Task: estimate the r2SCAN+rVV10 result for TaMoAs [P4/nmm].
Answer: ΔE<sub>f</sub> -0.3 eV/atom

Q: What does learned potential, on a structure that it relaxed and DFT didn't give for the (0001) surface of Pt3Tl2Ga [P6/mmm]?
A: The ΔE_O* (MLFF energy and relaxation, not DFT-relaxed) is 2.03 eV, the adsorption energy of OH predicted by a machine-learned interatomic potential on its own optimized structure, with no DFT optimization is 0.38 eV and the MLIP adsorption energy of O relative to that of OH (MLIP-relaxed structure, no DFT relaxation) is 1.65 eV.

Task: estimate the r2SCAN result for CsPt<sub>3</sub>In<sub>4</sub> [P4/mmm].
Answer: magnetization M 0.0 Bohr magnetons per atom

Q: What does r2SCAN give for the (0001) surface of Ti2Nb4Cd4Al2C3 [P-3m1] (remark: on (0001), nearest to Cd)?
A: The r2SCAN activation energy for H<sub>2</sub> dissociation from the gas phase is 1.52 eV and the transition-state (TS) energy for H<sub>2</sub> splitting at the r2SCAN level is 1.52 eV.

Task: estimate the r2SCAN result for wolframite-type FeWO<sub>4</sub>.
Answer: atomic volume 11 Å3/atom
Measurements on it find a volume of 11.66 Å³/atom (diffraction).

Q: What does r2SCAN give for Ta<sub>4</sub>W<sub>18</sub>SbP [P4mm]?
A: The atomic volume is 16 Å3/atom.

Q: What does r2SCAN give for the LiTa<sub>3</sub>Ru<sub>4</sub> (102) surface [I4/mmm]?
A: The electron work function is 4.0 eV.

Q: What does r2SCAN give for the Mo<sub>2</sub>ZnSi<sub>2</sub> (211) surface [P4/mbm]?
A: The specific surface energy is 1.7 J/m².